DFT-PBE run on Sr3SnSe (P3m1, trigonal) (remark: doubtful) finished: orientationally averaged effective hole mass (harmonic average) = 0.529 m₀
GW (G₀W₀@PBE) run on WMoS4 (P-6m2, hexagonal), ε_biax = +1% in the (0001) plane finished: calculated VBM–CBM gap = 1.22 eV [experimental value: unstrained WMoS4 (alloy, P63/mmc): band gap 1.4 eV (photoluminescence at ambient conditions)]
DFT-r2SCAN run on YGaAl2N4 (C2/m, monoclinic), [100] axis strained by +1%, remaining dimensions unchanged (remark: doubtful) finished: orientationally averaged effective hole mass (harmonic average) = 0.492 m₀
DFT-r2SCAN run on Ba2Sn2O5Te (I422), at 2 GPa finished: calculated VBM–CBM gap = 0.00 eV
DFT-PBE run on YAuO2 (P63/mmc, hexagonal), ε_biax = -1.5% in the (0001) plane finished: lattice constant a = 3.528 Å, unit cell dimension c = 12.24 Å, crystallographic density Dx = 8.004 g/cm3, avg. NN distance rNN = 2.098 Å, shortest center-to-vertex distance in the O coordination polyhedron = 2.038 Å, largest O–ligand distance in the first coordination shell = 2.278 Å
DFT-PBE run on AgCrZrS4 (P2/m), on the lattice of AgCrZrSe4 finished: net magnetic moment μ = 0.43 Bohr magnetons per atom
DFT-PBEsol run on HfSiC2 (P3m1), on the lattice of TiSiC2 finished: orientationally averaged effective hole mass (harmonic average) = 0.565 m₀
MACE-MPA-0 (machine-learned potential) run on InGaAlN3 (Cc) finished: bulk modulus B = 162 GPa